DFT results

At the HSE level, a 2D slab of antimony telluride shows an E_vac − E_VBM of 5.12 eV. According to PET-OMAD-S (machine-learned potential), CdZnO2 in Pmc21 (+1% uniaxial strain along [001]) has an atomic volume of 13.8 Å³/atom. At the GGA-PBEsol level, ordered Mg0.5Zn0.5Se in P3m1, #156 shows a compression modulus of 55 GPa. At the GGA-PBEsol level, strontium hafnate in P4mm, #99 shows a density of 7.583 g/cm³, an average nearest-neighbor distance of 2.185 angstrom, an a of 4.094 angstrom, a c of 4.104 angstrom and a mean Hf-site bond distance (CN = 6) of 2.050 angstrom. Experimentally, SrHfO3 (perovskite) has a density of 7.74 g/cm³ (from unit-cell volume). At the PET-MAD-S 1.6+D3(BJ) (machine-learned potential) level, ordered InTe0.25Se0.5S0.25 in P3m1, #156 shows a GH of 15.63 GPa, a polycrystalline Young's modulus (Hill) of 39.69 GPa, a second-order elastic constant C11 of 66.50 GPa, a second-order elastic constant C12 of 23.42 GPa, a second-order elastic constant C13 of 13.92 GPa and a second-order elastic constant C33 of 37.01 GPa. According to GGA-PBE, CsCl-type RhMn (-2% biaxial strain in the (001) plane) has a total magnetic moment per atom of 2.01 μ_B/atom. According to RPBE, ordered Mg0.5Cd0.25Hg0.25Te in Cm, #8 (+1.5% biaxial strain in the (001) plane) has an atomic volume of 37.6 Å³/atom. At the LAK level, ordered SrHf0.5Ti0.5O3 in Pmm2, #25 (remark: doubtful: it includes the strain energy of another functional's geometry) shows a formation enthalpy of -3.61 eV atom⁻¹. At the r²SCAN level, a 2D slab of ordered W0.5Mo0.5S2 shows a workfunction of 5.94 eV. According to PET-OMat-S+D3(BJ) (machine-learned potential), indium sulfide in R-3m, #166 (remark: without LO-TO splitting) has a highest Γ-point phonon frequency of 292 cm-1. Experiment gives In2S3 (beta, I41/amd) a highest zone-centre phonon of 368 cm⁻¹ (300 K, Raman). According to GLLB-SC, wurtzite aluminum arsenide (on the lattice of GaAs) (remark: doubtful) has an effective mass of electrons of 0.33 mₑ. Experimentally, unstrained AlAs (F-43m) has an electron mass of 0.35 m_e (density-of-states, approximate). According to r2SCAN+D4, bcc antimony has a θD^el of 210.3 K. Measurements on Sb (R-3m) find a Debye temperature of 201 K. According to GGA-PBEsol, Sc2Zn3Sb4 in P-43m (at 1 GPa) has an atomic volume of 27.8 Å³/atom. According to PET-MAD-S 1.6 (machine-learned potential), zincblende indium phosphide (remark: without LO-TO splitting) has a highest Γ-point phonon frequency of 292 cm-1. In experiments on it, the highest zone-centre phonon is 308.2 cm⁻¹ (zincblende, 4.2 K, quoted from earlier work). At the PBE+D3(BJ) level, cubic cesium lead fluoride in Pm-3m, #221 (+1.5% biaxial strain in the (001) plane) shows an atomic volume of 23.5 Å³/atom. In the lab, unstrained CsPbF3 (Pm-3m) shows a volume of 21.77 Å³/atom (diffraction). At the rigid-ion Morse (force field) level, ZnCoO2 in R-3m, #166 (started as R-3m) (remark: not the ground state) shows a relative total energy (P3m1 phase taken as zero) of -66.45 meV per atom. At the GGA-PBE level, KRbGeF6 in P3m1, #156 shows a theoretical band-gap energy of 5.84 eV. At the GFN1-xTB (tight binding) level, SiGe in Cc (-3% biaxial strain in the (010) plane, other dimensions held) shows an elastic strain energy of 26.13 meV per atom and a half-trace of the in-plane stress tensor (compression negative) of -6.453 GPa. At the revPBE+D3(BJ) level, Ba2SbI in P4/mmm shows a theoretical band-gap energy of 0.00 eV. According to LDA, TaPb2FeO6 in Pmma, #51 (remark: not the ground state) has a total magnetic moment per atom of 0.43 μ_B/atom. At the LDA level, Cu2BaS2 in I4/mmm, #139 shows a theoretical lowest direct band-gap energy E_dir of 0.354 eV. In the lab, Cu2BaS2 (α, Pnma) shows a band gap of 2.3 eV. According to PBE+D3(BJ), MoVS2Se2 in P-6m2, #187 (+2.4% biaxial strain in the (0001) plane) has an atomic volume of 18.9 Å³/atom. According to GGA-PBE, ordered Mg0.5Zn0.5O in Cm, #8 has a theoretical band-gap energy of 1.88 eV. In experiments on Mg0.5Zn0.5O (alloy, P63mc), the band gap is 4.5 eV (film). According to PET-OMAD-S (machine-learned potential), In2CuLiS4 in I-4, #82 has a second-order elastic constant C44 of 28.84 GPa, a Poisson's ratio (Voigt–Reuss–Hill average) of 0.335, a longitudinal acoustic velocity (polycrystalline average) of 4.399 km/s, a S-wave velocity of the polycrystalline material of 2.193 km/s and a θD^el of 263.6 K. At the GGA-PBEsol level, Ga2Th in P6/mmm, #191 (+0.75% biaxial strain in the (0001) plane) shows a frequency of the lowest Γ-point optical mode (negative values denote imaginary frequencies) of 41.85 cm-1. According to RPBE, Ni3PtRu3Ge4 in P3m1, #156 (-2.25% biaxial strain in the (0001) plane, other dimensions held) has a N(E) within ~0.4 eV of EF of 0.671 states/eV per atom. At the GGA-PBEsol level, Hf3Ni2Si3 in Cmcm shows a theoretical band-gap energy of 0.00 eV. At the GGA-PBEsol level, ordered BaZr0.5Ti0.5O3 in Fm-3m, #225 (+0.5% biaxial strain in the (001) plane) shows a frequency of the lowest Γ-point optical mode (negative values denote imaginary frequencies) of 108.2 cm-1, a mean high-frequency relative permittivity of 5.692, a mean long-wavelength refractive index of 2.386 and a ne − no of 0.005. According to GFN1-xTB (tight binding), anatase (titanium dioxide) (-0.8% biaxial strain in the (100) plane) has an atomic volume of 10.1 Å³/atom. When unstrained TiO2 (I41/amd) is measured, the volume is 11.36 Å³/atom (diffraction). At the r²SCAN level, a 2D slab of ordered MoS0.25Te1.75 (remark: doubtful) shows a workfunction of 4.61 eV. At the GGA-PBEsol level, Ru2Ta4C3N3 in P-62m, #189 (+1.5% biaxial strain in the (10-10) plane) shows an elastic strain energy of 10.10 meV per atom and a half-trace of the in-plane stress tensor (compression negative) of 9.900 GPa. According to r²SCAN, a 2D slab of tin dioxide has an electron affinity (EA) of 5.61 eV.